DFT results

HSE06 hybrid DFT run on In5AlCu2P4S4 (I-42m) finished: computed energy gap = 1.42 eV
MACE-MPA-0 (machine-learned potential) run on Al2ScYN4 (I-4m2) (remark: without LO-TO splitting) finished: highest Γ-point phonon frequency = 640 1/cm
r2SCAN meta-GGA run on H4FeO2Br2 (C2/m) finished: magnetization M = 0.44 μ_B/atom
PET-OMat-S (machine-learned potential) run on Fe2PtPdNi2 (P4/mmm) finished: shear modulus (VRH average) = 75.94 GPa, polycrystalline Young's modulus (Hill) = 196.6 GPa, elastic tensor component C11 = 291.9 GPa, elastic tensor component C12 = 65.47 GPa, elastic tensor component C13 = 125.4 GPa, elastic tensor component C33 = 216.8 GPa
r2SCAN meta-GGA run on NiPtHf2Si4 (Pm) finished: cell volume per atom = 14.7 A^3/atom
MACE-MPA-0 (machine-learned potential) run on SnPbAl2Rb2 (P4mm) finished: cell volume per atom = 33.7 A^3/atom
PET-OMat-S (machine-learned potential) run on Hf3Ta3GeSi2 (P-62m) finished: elastic tensor component C44 = 84.85 GPa, VRH Poisson's ratio = 0.298, aggregate compressional wave velocity VP = 4.668 km/s, speed of sound (shear waves, polycrystal) = 2.504 km/s, ΘD (elastic) = 318.5 K
r2SCAN meta-GGA run on Ba2Si3O8 (P21), (001) in-plane biaxial strain of +1.5% finished: low-frequency dielectric constant = 9.0 [experiment: unstrained Ba2Si3O8 (P21/c): static permittivity 8.2 (polycrystal, 98.6% dense, Hakki-Coleman resonator)]